DFT results

Measurements on NaNbO3 (Pbcm) find a volume of 11.89 Å³/atom (diffraction). According to DFT-PBEsol, NaNbO3 [P-1] has a volume of 13.7 Å³ per atom.

According to DFT-r2SCAN, strontium tin fluoride (SrSn3F12) [P-1, triclinic] has a volume of 17.5 Å³ per atom.

According to DFT-r2SCAN, aluminum tantalum nitride (Al3TaN4) [P3m1, trigonal] has a volume of 10.5 Å³ per atom.

According to r2SCAN+rVV10, KLiZnGeP4 [I-4, tetragonal] has a volume of 23.2 Å³ per atom.

At the DFT-r2SCAN level, lutetium tungsten nitride (LuWN3) [C2/c, monoclinic] (NSP calculation) shows a volume of 14.1 Å³ per atom.

At the DFT-PBEsol level, strontium silver silicide (SrAgSi) [P-6m2, hexagonal] shows a volume of 23.7 Å³ per atom.

According to r2SCAN+rVV10, magnesium cadmium zinc telluride (MgCdZn2Te4) [I-4, tetragonal] has a volume of 30.9 Å³ per atom.

According to DFT-r2SCAN, the Hf-Ni-Hg-Al compound Hf16Ni31HgAl16 [I-43m, cubic] has a volume of 14.0 Å³ per atom.

At the DFT-r2SCAN level, Li3Ta3B8 [R-3m] shows a volume of 10.8 Å³ per atom.

According to DFT-r2SCAN, ordered Cs0.5K0.5Ge [P23, cubic] has a volume of 36.9 Å³ per atom.

At the DFT-r2SCAN level, strontium hafnium phosphide (SrHfP2) [R-3m, rhombohedral] shows a volume of 22.7 Å³ per atom.

At the DFT-HSE06 level, lutetium hafnium tantalum oxide (LuHfTaO6) [P2_1/c, monoclinic] shows a volume of 12.5 Å³ per atom.

At the DFT-r2SCAN level, thorium iridium arsenide (ThIr2As) [Cmcm, orthorhombic] shows a volume of 19.3 Å³ per atom.

At the DFT-r2SCAN level, magnesium titanium carbide (Mg3Ti2C) [P6_3/mmc, hexagonal] shows a volume of 17.5 Å³ per atom.

At the DFT-r2SCAN level, DyYGaAlO6 [P-1, triclinic] shows a volume of 10.6 Å³ per atom.

According to DFT-r2SCAN, hafnium titanium nitride (HfTiN) [Pmn2_1, orthorhombic] has a volume of 13.8 Å³ per atom.

At the DFT-PBEsol level, PdPt4Au [C2/m] shows a volume of 15.3 Å³ per atom.

According to r2SCAN+rVV10, Ba3SiO [C2/c, monoclinic] has a volume of 36.4 Å³ per atom.

At the r2SCAN+rVV10 level, HgCdIn4Se8 [F-43m] shows a volume of 26.4 Å³ per atom.

According to DFT-r2SCAN, barium technetium oxide (Ba4TcO6) [I4/mmm, tetragonal] has a volume of 17.7 Å³ per atom.

According to DFT-r2SCAN, CuSbTe [Pnma, orthorhombic] has a volume of 28.5 Å³ per atom.

At the DFT-r2SCAN level, HfNb3Re2B4 [Amm2] shows a volume of 12.2 Å³ per atom.

As measured, Cr3BO6 (Pnma) has a volume of 9.14 Å³/atom (diffraction). At the DFT-r2SCAN level, Cr3BO6 [Pnma, orthorhombic] shows a volume of 9.2 Å³ per atom.

At the DFT-r2SCAN level, Sc3Sn [P63/mmc] shows a volume of 22.8 Å³ per atom.